Within vdW-DF-cx, Ba2InSbSe5 (Cmc21) is found to have a volume of 29.4 Å³/atom. Experimentally, Ba2InSbSe5 (Cmc21) has a volume of 29.56 Å³/atom (153 K, diffraction). rutile ZnF2 (P42/mnm) was studied in DFT (PBE), where its enthalpy of formation equals -2.29 eV per atom. As measured, it has a formation enthalpy of -764.4 kJ/mol, or -2.641 eV/atom (298 K, fluorine bomb calorimetry). Within revPBE, GaP is found to have a shear modulus of a randomly oriented polycrystal of 50.2 GPa, a Young's modulus (isotropic average) of 122 GPa, an aggregate Poisson's ratio of 0.219, a c11 of 120 GPa, a c12 of 48.6 GPa and a c13 of 48.6 GPa. Experiment gives it a shear modulus of 56.5 GPa, a Young's modulus of 140 GPa, a Poisson's ratio of 0.31 (single crystal), a C11 of 141.2 GPa (zincblende, single crystal, 300 K, n-type, 1-8e16 cm-3) and a C12 of 62.53 GPa (zincblende, single crystal, 300 K, n-type, 1-8e16 cm-3). Within HSE06 hybrid DFT, kosmochlor (NaCrSi2O6) is found to have a spin magnetic moment of Cr of 2.43 Bohr magnetons. Experiment gives it an ordered moment of 2.3 μB (for Cr). corundum-type V2O3 (R-3c) was studied in PET-OMat, Reuss's bound at 300 K, on a structure that the potential relaxed and DFT didn't, where its bulk elastic modulus equals 189 GPa. In the lab, it shows a bulk modulus of 175 GPa (karelianite, isothermal, high-pressure XRD). chalcopyrite AgAlSe2 was studied in HSE06 hybrid DFT, where its enthalpy of formation equals -0.77 eV per atom. Eu3Sb4S9 (Pnma) was studied in DFT (PBE), where its unit cell dimension a equals 16.370 Å, its b lattice parameter equals 4.049 Å and its lattice parameter c equals 24.078 Å. Experimentally, Eu3Sb4S9 (Pnma) has a = 16.495, b = 4.031, c = 23.843 Å (diffraction, on the paper's own axes). Within HSE06+D3, FeTe2O5Br (P21/c) (remark: D3 may have made this false) is found to have a volume of 16.3 Å³/atom. Measurements on FeTe2O5Br (P21/c) find a volume of 16.67 Å³/atom (291 K, diffraction). beta-Ag2MoO4 was studied in optB88-vdW (remark: without LO-TO splitting), where its ω_max(Γ) equals 829 cm-1. Experimentally, it has a highest zone-centre phonon of 873 cm⁻¹ (powder, micro-Raman). Within SCAN, honeycomb Li2IrO3 is found to have a volume of 8.9 Å³/atom. Within BLYP, LaNi (Cmcm) is found to have a volume of 24.5 Å³/atom. rock-salt HfC (Fm-3m) was studied in revPBE, where its unit cell dimension a equals 4.671 Å. In experiments on HfC (Fm-3m), a = 4.65 Å (fcc). GdFeO3 (Pnma) was studied in RPBE, where its shear modulus of a randomly oriented polycrystal equals 64.9 GPa, its Young's modulus (isotropic average) equals 170 GPa, its aggregate Poisson's ratio equals 0.312, its c11 equals 236 GPa, its c12 equals 122 GPa and its c13 equals 110 GPa. Within rev-vdW-DF2, Cs2NaBiCl6 (Fm-3m) is found to have an enthalpy of formation of -1.79 eV per atom. LaCuOS (P4/nmm) was studied in MS2, where its unit cell dimension a equals 3.956 Å and its lattice parameter c equals 8.469 Å. Measurements on LaCuOS (P4/nmm) find a = 3.993, c = 8.553 Å (ZrCuSiAs type). Within PBE+D3, GdNi (Cmcm) is found to have a spin magnetic moment of Gd of 6.97 Bohr magnetons and a spin magnetic moment of Ni of 0.03 Bohr magnetons. In experiments on GdNi (Cmcm), the ordered moment is 0.12 μB (for Ni, roughly, spin and orbital parts together, opposite to the Gd moments, at 25 K, by x-ray magnetic circular dichroism, on a polycrystal). Within vdW-DF3-opt2, Re2P (Pnma) is found to have a unit cell dimension a of 5.551 Å, a b lattice parameter of 2.947 Å and a lattice parameter c of 10.070 Å. Experimentally, it has a = 5.54, b = 2.939, c = 10.04 Å (diffraction, on the paper's own axes). Within vdW-DF2, Co2FeGa (Fm-3m) is found to have a spin magnetic moment of Co of 1.24 Bohr magnetons and a spin magnetic moment of Fe of 2.77 Bohr magnetons. Within rev-vdW-DF2, C40 VSi2 (P6422) is found to have a magnetic moment per atom of 0.00 μB/atom. cubic CdF2 was studied in r2SCANh, where its c33 equals 195 GPa, its c44 equals 24.7 GPa and its c66 equals 24.7 GPa. Experimentally, it has a C44 of 21.8 GPa (cubic). orthorhombic LaFeO3 (Pnma) was studied in r2SCAN+D4, where its unit cell dimension a equals 5.563 Å, its b lattice parameter equals 7.833 Å and its lattice parameter c equals 5.535 Å. Experiment gives it a = 5.566, b = 7.854, c = 5.554 Å (orthorhombic perovskite, ceramic, 300 K, Pnma setting, powder XRD, on the paper's own axes). Within AM05, Ag3VO4 (C2/c) is found to have a volume of 14.4 Å³/atom. When it is measured, the volume is 14.58 Å³/atom (100 K, diffraction). Within r2SCAN meta-GGA, Th3P4-type Hf3N4 is found to have a c33 of 402 GPa, a c44 of 104 GPa and a c66 of 104 GPa. Within DFT (PBEsol), CsDyZnTe3 (Cmcm) (remark: 4f levels left out) is found to have a calculated minimum direct band gap of 1.23 eV. Measurements on CsDyZnTe3 (Cmcm) find a band gap of 2.12 eV (approximate value). Within r2SCAN+D3, MgAl2O4 spinel is found to have an enthalpy of formation of -3.30 eV per atom. Measurements on it find a formation enthalpy of -2299.1 kJ/mol (spinel, 298.15 K, about 15% inversion). Within r2SCANh, antifluorite Mg2Si is found to have a Debye temperature (Θ_D) of 604 K. As measured, Mg2Si (Fm-3m) has a Debye temperature of 450 K (300 K). Gd2O3 (Ia-3) was studied in DFT (PBEsol), where its unit cell dimension a equals 10.721 Å. Experimentally, it has a = 10.812 Å (C-rare earth (bixbyite), not the stable form). Ge was studied in r2SCAN+D4, where its volume equals 22.6 Å³/atom. Measurements on it find a volume of 22.63 Å³/atom (diffraction). chalcopyrite ZnSiP2 was studied in B3LYP, where its static dielectric constant equals 10.8. Experimentally, it has a static permittivity of 11.52 (average over crystal directions). hexagonal MgB2 was studied in revTPSS, where its v_L equals 10.9 km s⁻¹, its transverse acoustic velocity equals 6.84 km s⁻¹ and its Debye temperature (Θ_D) equals 1034 K. When it is measured, the Debye temperature is 750 K (AlB2 type, calorimetric, specific heat). SrMg3SiN4 (I41/a) was studied in r2SCAN meta-GGA, where its calculated minimum direct band gap equals 3.49 eV. Within r2SCAN meta-GGA, MnIrSn (F-43m) is found to have a volume of 19.3 Å³/atom. In experiments on it, the volume is 19.69 Å³/atom (diffraction).